- ThZrF8 [P-42m], temperature: 300: self-consistent phonons (a learned potential corrected by r2SCAN, on DFT's structure as the potential relaxed it when warm) lowest static frequency in the superlattice at 300 K by SCPH in a potential corrected to r2SCAN -23 cm⁻¹, static frequency of the softest mode that doubles the cell at 300 K by SCPH in a potential corrected to r2SCAN -11 cm⁻¹, static frequency of the lowest optical mode at Γ at 300 K by SCPH in a potential corrected to r2SCAN -23 cm⁻¹, anharmonicity σ at 300 K by SCPH in a potential corrected to r2SCAN 0.26, volume at 300 K by SCPH in a potential corrected to r2SCAN 12.83 Å³ per atom
- cubic CsSnCl3 [Pm-3m], temperature: 300: self-consistent phonons (a learned potential corrected by r2SCAN, on DFT's structure as the potential relaxed it when warm) lowest static frequency in the superlattice at 300 K by SCPH in a potential corrected to r2SCAN 7 cm⁻¹, static frequency of the softest mode that doubles the cell at 300 K by SCPH in a potential corrected to r2SCAN 7 cm⁻¹, static frequency of the lowest optical mode at Γ at 300 K by SCPH in a potential corrected to r2SCAN 29 cm⁻¹, static frequency of the lowest optical mode at Γ, if it's polar, at 300 K by SCPH in a potential corrected to r2SCAN 29 cm⁻¹, anharmonicity σ at 300 K by SCPH as relaxed by a learned potential corrected to r2SCAN 0.6, volume at 300 K by SCPH in a potential corrected to r2SCAN 35.58 Å³ per atom [observed: volume 33.35 Å³/atom (diffraction)]